Calculated properties

Rb2NaLiS2 (space group P-4m2) / DFT (PBEsol) / lowest q = 0 optical phonon frequency ν_opt (minus sign if imaginary) 65.93 1/cm / mean phonon thermal conductivity κph at a temperature of 300 K 1.036 W m⁻¹ K⁻¹ / κL (⊥ c, 300 K) 1.067 W m⁻¹ K⁻¹ / lattice thermal conductivity in the c direction at 300 K 0.974 W m⁻¹ K⁻¹ / orientation-averaged phonon thermal conductivity at 300 K for isotopically pure material 1.038 W m⁻¹ K⁻¹ / average electronic part of the relative permittivity 3.754
hexagonal TeZn (space group #186) / r2SCAN meta-GGA / lowest q = 0 optical phonon frequency ν_opt (minus sign if imaginary) 42.68 1/cm / mean phonon thermal conductivity κph at a temperature of 300 K 16.83 W m⁻¹ K⁻¹ / κL (⊥ c, 300 K) 16.67 W m⁻¹ K⁻¹ / lattice thermal conductivity in the c direction at 300 K 17.16 W m⁻¹ K⁻¹ / orientation-averaged phonon thermal conductivity at 300 K for isotopically pure material 17.45 W m⁻¹ K⁻¹; vs experimental value: TeZn (F-43m): thermal conductivity 0.18 W/(cm K) (300 K, lattice part); TeZn (cubic, F-43m): thermal conductivity 0.18 W/(cm K), or 18 W/(m K) (300 K)
FeGaSn (space group #216) / PET-OMat-S (machine-learned potential) (remark: not the ground state) / lowest q = 0 optical phonon frequency ν_opt (minus sign if imaginary) 142.5 1/cm
Al4CoIrNi2 (space group #47) / HSE06 hybrid DFT / lowest q = 0 optical phonon frequency ν_opt (minus sign if imaginary) 130.5 1/cm
O2W (space group #160) / optB88-vdW / lowest q = 0 optical phonon frequency ν_opt (minus sign if imaginary) 485.1 1/cm
Au2BaMg2 (space group #139) / r2SCAN meta-GGA / lowest q = 0 optical phonon frequency ν_opt (minus sign if imaginary) 66.74 1/cm
A15 PbV3 / r2SCAN meta-GGA / lowest q = 0 optical phonon frequency ν_opt (minus sign if imaginary) 66.67 1/cm
Ga5InN7Sc (space group #160) / r2SCAN meta-GGA / lowest q = 0 optical phonon frequency ν_opt (minus sign if imaginary) 46.68 1/cm
chalcopyrite CuGaS2 / r2SCAN meta-GGA / lowest q = 0 optical phonon frequency ν_opt (minus sign if imaginary) 83.68 1/cm / mean phonon thermal conductivity κph at a temperature of 300 K 10.96 W m⁻¹ K⁻¹ / κL (⊥ c, 300 K) 10.43 W m⁻¹ K⁻¹ / lattice thermal conductivity in the c direction at 300 K 12.01 W m⁻¹ K⁻¹ / orientation-averaged phonon thermal conductivity at 300 K for isotopically pure material 11.03 W m⁻¹ K⁻¹; vs experimental value: thermal conductivity 9.3 W/(m K) (295 K)
AuEuGe (space group #187) / PET-OMat-S (machine-learned potential) (remark: doubtful: it relaxed to a cell whose proportions differ from the given one's by over 8%) / lowest q = 0 optical phonon frequency ν_opt (minus sign if imaginary) 67.14 1/cm
HfSnS4 (space group P3m1), +4.5% uniaxial strain along [1-100] / r2SCAN+D3(BJ) / lowest q = 0 optical phonon frequency ν_opt (minus sign if imaginary) 21.19 1/cm
Ag4CaS4Sr (space group #12), using the BaCaAg4S4 cell parameters / r2SCAN meta-GGA / lowest q = 0 optical phonon frequency ν_opt (minus sign if imaginary) 35.07 1/cm